Calculated properties

[GW (G0W0@r²SCAN)] ZnMoO4 in P2/c, no. 13: calculated largest energy gap near the Fermi level = 3.826 eV, calculated E_LUMO − E_HOMO = 3.826 eV; vs experimental value: optical gap = 3.17 eV (at an unstated temperature, by optical absorption, on a powder of microcrystals)
[TPSSh] Ge3PO4F3 in P1, no. 1: calculated largest energy gap near the Fermi level = 5.171 eV, calculated E_LUMO − E_HOMO = 5.171 eV
[PET-OMat-S (machine-learned potential)] U2SbN2 in I4/mmm, (101) surface, 3.6 Å film: surface energy = 1.08 J m-2
[DFT-PBEsol] Pd2AuZn(110) slab in Fm-3m, no. 225, 6.6 Å thick film: surface energy = 1.39 J m-2
[DFT (LDA)] TiTcPtAl in F-43m, no. 216: bulk elastic modulus = 238 GPa
[DFT (LDA)] In4SbTe3(100) slab in I4/mmm, no. 139, 6.1 Å thick film (remark: doubtful: it includes the strain energy of another functional's geometry): surface energy = 0.31 J m-2
[OFR2] Ti2Rh(110) slab in I4/mmm, no. 139, 10.7 Å thick film: DOS within ~0.2 eV of E_F = 1.003 states/eV per atom
[revTPSS] pseudowollastonite-type SrSiO3, In_Si center (site 1 of 2), 1 out of 6: calculated largest energy gap near the Fermi level = 3.928 eV, calculated E_LUMO − E_HOMO = 0.000 eV
[hybrid DFT (HSE06)] Sc5SiTe4 in I4/m, (100) surface, 4.5 Å film (remark: doubtful: it includes the strain energy of another functional's geometry): surface energy = 0.79 J m-2
[WC] Hf3ZrO in Pm-3m, no. 221, N_O center, N doping level: 25%: DOS within ~0.4 eV of E_F = 0.767 states/eV per atom
[DFT-PBEsol] Sr3Sn2O7 in Cmcm, no. 63, Cu_Sn center, 1 out of 4 (remark: doubtful: the cell's symmetry or starting geometry may have kept it from a lower structure): ΔE_sub = 5.30 eV
[MACE-MPA-0 (machine-learned potential)] Cd2HgSe3 in P21, no. 4, Cd_Hg× center, 24-atom supercell, elemental reference states: formation energy = -0.87 eV